First-principles data

revPBE run on W3SiC4 (space group P-43m) finished: volume = 12 Å³ per atom
DFT (PBEsol) run on Sc2AlN3 (space group Immm) finished: volume = 10 Å³ per atom
PW91 run on BeCd2HgSe4 (space group Pm) finished: volume = 26 Å³ per atom
PET-OMat-S (machine-learned potential) run on Pb2MoWO8 (space group I-4) finished: volume = 16 Å³ per atom
DFT (PBEsol) run on rock-salt AgCl finished: volume = 20 Å³ per atom; vs experiment: volume 21.33 Å³/atom (diffraction)
WC run on Pd4SiGe3 (space group Pm) finished: volume = 16 Å³ per atom
PET-OMat-S (machine-learned potential) run on fcc Cu finished: volume = 12 Å³ per atom; vs experiment: volume 11.81 Å³/atom (diffraction)
PET-OMat-S (machine-learned potential) run on intermetallic CuAl (space group P4/mmm) finished: volume = 13 Å³ per atom; vs experiment: CuAl (C2/m): volume 14.03 Å³/atom (diffraction)
PET-OMat-S (machine-learned potential) run on GaBP2 (space group P3m1) finished: volume = 16 Å³ per atom
PET-OMAD-S (machine-learned potential) run on TlSe-type TlInSe2 finished: volume = 27 Å³ per atom; vs experiment: volume 27.77 Å³/atom (diffraction)
PET-OMAD-S+D3(BJ) (machine-learned potential) run on Zn2SeS (space group P-4m2) finished: volume = 20 Å³ per atom
DFT (PBEsol) run on pyrite-type ZnSe2 finished: volume = 20 Å³ per atom
DFT (PBE) run on gold indium antimonide Au3In3Sb2 (space group Pmm2) finished: volume = 26 Å³ per atom
DFT (PBEsol) run on cobalt manganese phosphide CoMnP2 (space group Pmn21) finished: volume = 11 Å³ per atom
r²SCAN+rVV10 run on sodium lithium manganese chloride Na2Li4MnCl8 (space group I4/mmm) finished: volume = 20 Å³ per atom
DFT (LDA) run on titanium molybdenum nitride TiMoN2 (space group P-3m1) finished: volume = 9 Å³ per atom
PET-OMAD-S (machine-learned potential) run on Sn (space group P63/mmc) finished: volume = 35 Å³ per atom; vs experiment: Sn (I41/amd): volume 27.06 Å³/atom (298 K, diffraction)
DFT (PBEsol) run on GaAlSbAs (space group P3m1) finished: volume = 26 Å³ per atom
DFT (r2SCAN) run on SiGe (space group Cmc21) finished: volume = 21 Å³ per atom
PET-OMat-S (machine-learned potential) run on half-Heusler YPtBi finished: volume = 26 Å³ per atom
DFT (PBEsol) run on orthorhombic CsPbBr3 finished: volume = 37 Å³ per atom; vs experiment: volume 39.83 Å³/atom (diffraction)
DFT (PBEsol) run on AuCu3-type YIn3 finished: volume = 24 Å³ per atom; vs experiment: volume 24.33 Å³/atom (diffraction)
DFT (PBEsol) run on SnGeTe2 (space group Cm) finished: volume = 28 Å³ per atom
PET-MAD-S 1.6 (machine-learned potential) run on intermetallic LiAg2In2 (space group R-3m) finished: volume = 19 Å³ per atom
PET-OMat-S (machine-learned potential) run on zinc-blende AlN finished: volume = 11 Å³ per atom; vs experiment: AlN (P63mc): volume 10.43 Å³/atom (diffraction)
r²SCAN+rVV10 run on LaYO2I2 (space group Imma) finished: volume = 25 Å³ per atom
GFN1-xTB (tight binding) run on SnSi4C5 (space group I-4m2) finished: volume = 12 Å³ per atom
SevenNet-0 (machine-learned potential) run on intermetallic FePt2Hg (space group P4/mmm) finished: volume = 16 Å³ per atom
PET-OMat-S (machine-learned potential) run on wurtzite MgS finished: volume = 23 Å³ per atom; vs experiment: MgS (Fm-3m): volume 17.61 Å³/atom (diffraction)
MACE-MPA-0 (machine-learned potential) run on tantalum niobium oxide TaNbO5 (space group Pmc21) finished: volume = 18 Å³ per atom
DFT (PBEsol) run on CdSe2O5 (space group C2/c) finished: volume = 15 Å³ per atom; vs experiment: volume 14.89 Å³/atom (298 K, diffraction)
r²SCAN+D4 run on Al2In4P2As3Sb (space group P1) finished: volume = 26 Å³ per atom